DFT results

Cu3 O3 Te1 V1 in R3m, No. 160 by r2SCAN -> lowest ω_opt(Γ) (< 0 if imaginary) -79.81 1/cm
BaPdAs₂ (barium palladium arsenide) in Cmcm, No. 63 by HSE06 -> E_form -0.94 eV atom⁻¹
intermetallic CaMgGa₃ in I4̄m2, No. 119 by HSE06 -> E_form -0.40 eV atom⁻¹
intermetallic CaLaPrZn in I4/mmm, No. 139 by HSE06 -> cell volume per atom 33.9 Å^3/atom
intermetallic EuLa₂Ga₃ in P4/mmm, No. 123 by r2SCAN -> magnetic moment per atom 1.17 μB/atom
Zr₂NiSb (zirconium nickel antimonide) in Amm2, No. 38 by PBEsol+DMFT -> highest long-lived on-site d-electron moment in the paramagnetic (PM) phase 0.112 μ_B, maximum instantaneous local moment of a d shell 1.033 μ_B, QP mass enhancement 1.131
Co₂NbSi₂ (cobalt niobium silicide) in I4/mmm, No. 139, (100) biaxial strain, ε_∥ = +2.4%, ε_⊥ = 0 by BLYP -> average DOS within approximately ±0.2 eV of the Fermi level 0.536 states/eV per atom
intermetallic TaTiW₂ in P2/m, No. 10 by SevenNet-0 (machine-learned potential) -> K_0 215 GPa
Ge1 Si4 Sn1 in Imm2, No. 44, under an applied pressure of 2 GPa by r2SCAN -> longest Si–X distance (X = first-shell neighbor) 2.536 Å, relative volume change -2.333 %
Pt2GeSi in Cm by PBEsol -> E_form -0.50 eV atom⁻¹
As1 B2 Sb1 in R3m, No. 160, uniaxial strain ε = +3% along [11̄00] by LDA -> total energy per atom referenced to zero strain 10.26 meV/atom, uniaxial stress (+ tensile, − compressive) 7.257 GPa
intermetallic Sr₂IrGa in R3m, No. 160 by PBEsol (remark: without LO-TO splitting) -> ω_max(Γ) 221 1/cm
CrFe2Ni in P4/mmm, at 2.5 GPa by PBEsol+DMFT -> theoretical bandgap 0.00 eV
Ag2CdSiSe4 in I-42m by LDA -> cell volume per atom 24.1 Å^3/atom
Cd₂Hg₂ZnTe₅ (cadmium mercury zinc telluride) in R3m, No. 160 by PBEsol -> K_0 43 GPa
In₂CoNiSb₂ (indium cobalt nickel antimonide) in R3m, No. 160, (101̄0) biaxial strain, ε_∥ = +1%, ε_⊥ = 0 by PBEsol (remark: without LO-TO splitting) -> ω_max(Γ) 187 1/cm
tetragonal SrRuO₃ in I4/mcm, No. 140, (110) biaxial strain, ε_∥ = +1%, ε_⊥ = 0 by PBEsol -> lowest ω_opt(Γ) (< 0 if imaginary) -81.86 1/cm
intermetallic Ba₂SrSc in P4mm, No. 99 by PBEsol -> θ_D from elastic constants 145.4 K
MgCaZn₃Te₅ (magnesium calcium zinc telluride) in Imm2, No. 44 by PBEsol -> E_form -0.64 eV atom⁻¹
β-Sn in I4₁/amd, No. 141, (100)-plane biaxial strain: +1.2% by PBEsol+SOC -> average DOS within approximately ±0.2 eV of the Fermi level 0.486 states/eV per atom, ⟨v_F⟩ 12.09 10⁵ m/s
Cd2 Mg1 Se1 Te2 in Imm2, No. 44 by LDA -> electron effective mass 0.09 m₀
YNiGe (yttrium nickel germanide) in P4/nmm, No. 129 by TM (remark: doubtful: it includes the strain energy of another functional's geometry) -> E_form -0.81 eV atom⁻¹
Fe in Fm3̄m, No. 225 by TM (remark: doubtful) -> average DOS within approximately ±0.4 eV of the Fermi level 1.658 states/eV per atom
intermetallic SrMg₆Al₂ in P4/mmm, No. 123 by r2SCAN -> cell volume per atom 24.3 Å^3/atom
intermetallic La₄PdAg₃ in P4/mmm, No. 123 by r2SCAN -> theoretical bandgap 0.00 eV
TaAs in I41md, at 4 GPa by PBEsol (remark: without LO-TO splitting) -> ω_max(Γ) 268 1/cm; vs lab value: TaAs (non-centrosymmetric body-centred tetragonal, I41md) at ambient pressure: highest zone-centre phonon = 260.9 cm⁻¹ (single crystal, 300 K, polarized Raman scattering)
Na₂LiTl₂Br₅ (sodium lithium thallium bromide) in C2/m, No. 12 by HSE06 -> directionally averaged hole effective mass (harmonic mean) 0.842 m₀
RbKNaSb (rubidium potassium sodium antimonide) in F4̄3m, No. 216 by SCAN+rVV10 -> cell volume per atom 33.6 Å^3/atom
intermetallic LaRhCo₂ in R3̄m, No. 166 by PBEsol -> magnetic moment per atom 0.45 μB/atom
intermetallic Mg₂Y in P6/mmm, No. 191 by HSE06 -> lowest ω_opt(Γ) (< 0 if imaginary) 120.8 1/cm
CaZrO₃ (calcium zirconium oxide) in R3c, No. 161 by LDA -> cell volume per atom 12.7 Å^3/atom; vs lab value: CaZrO3 (Pm-3m): volume = 12.99 Å³/atom (diffraction)
AgMg₂AlSe₄ (silver magnesium aluminum selenide) in I4̄2m, No. 121 by PET-OMAD-S (machine-learned potential) -> K_0 52 GPa